Computed values

Task: estimate the AM05 result for HgPbF6 (R-3).
Answer: volume 15.2 A^3/atom

In the lab, LaCuOS (P4/nmm) shows a volume of 17.00 Å³/atom (diffraction).
Task: estimate the MACE-MPA-0 (machine-learned potential) result for lanthanum copper oxysulfide (#129).
Answer: volume 17.1 A^3/atom

Task: estimate the r2SCAN meta-GGA result for LiAgPb$_2$I$_6$ (#146).
Answer: volume 38.2 A^3/atom

Q: What does PET-MAD-S 1.6 (machine-learned potential) give for GaAlPSb (#17)?
A: The volume is 24.5 A^3/atom.

Task: estimate the GGA-PBEsol result for RbNaI$_2$O$_6$ (#6).
Answer: volume 17.5 A^3/atom

Q: What does DFT-LDA give for SrNiSeO$_6$ (#149) (at a pressure of 6 GPa)?
A: The volume is 11.3 A^3/atom.

Experimentally, SrAgBi (P63/mmc) at ambient pressure has a volume of 29.10 Å³/atom (diffraction).
Task: estimate the SCAN+rVV10 result for SrAgBi (#109) (at a pressure of 4 GPa).
Answer: volume 28.3 A^3/atom

Q: What does r2SCAN meta-GGA give for In$_5$AlP$_4$Bi$_2$ (#156)?
A: The volume is 28.6 A^3/atom.

Q: What does r2SCAN meta-GGA give for Ba$_2$AgAuAs$_2$ (#187)?
A: The volume is 27.7 A^3/atom.

Task: estimate the HSEsol result for WTaRu$_6$ (#187).
Answer: volume 13.8 A^3/atom

Q: What does TM give for CaMg2Al2 (I4/mmm)?
A: The volume is 23.3 A^3/atom.

Task: estimate the HSE06 hybrid DFT result for Ti$_6$InBi (#187).
Answer: volume 18.0 A^3/atom

Task: estimate the r2SCAN meta-GGA result for Ta4Mo (R-3m).
Answer: volume 17.5 A^3/atom

Q: What does GGA-PBEsol give for LaHS2 (P21/m)?
A: The volume is 21.4 A^3/atom.

Task: estimate the HSE06 hybrid DFT result for Sc$_2$SnN (#71).
Answer: volume 20.0 A^3/atom

Task: estimate the revTPSS result for Ba$_2$CaH$_6$ (#164).
Answer: volume 15.9 A^3/atom

Q: What does r2SCAN meta-GGA give for SrAuCuGe2 (I-4m2)?
A: The volume is 20.0 A^3/atom.

Task: estimate the vdW-DF-cx result for Lu$_2$BrClI$_4$ (#6).
Answer: volume 34.4 A^3/atom

Experimentally, Cu3PSe4 (Pmn21) has a volume of 20.45 Å³/atom (diffraction).
Task: estimate the GGA-PBEsol result for copper selenophosphate (#121).
Answer: volume 20.2 A^3/atom

Task: estimate the GGA-PBEsol result for In$_4$SnO$_8$ (#12).
Answer: volume 14.3 A^3/atom

Q: What does rigid-ion Morse (force field) give for ZrSnO$_4$ (#15)?
A: The volume is 11.8 A^3/atom.

Q: What does r²SCAN+rVV10+SOC give for Pb$_2$Ge$_3$C (#8) (at a pressure of 6 GPa)?
A: The volume is 21.8 A^3/atom.

When NbTe2 (C2/m) is measured, the volume is 26.20 Å³/atom (diffraction).
Q: What does optPBE-vdW give for NbTe2 (R3m)?
A: The volume is 28.2 A^3/atom.

Q: What does r2SCAN meta-GGA give for Cu$_2$IrGa (#123)?
A: The volume is 12.8 A^3/atom.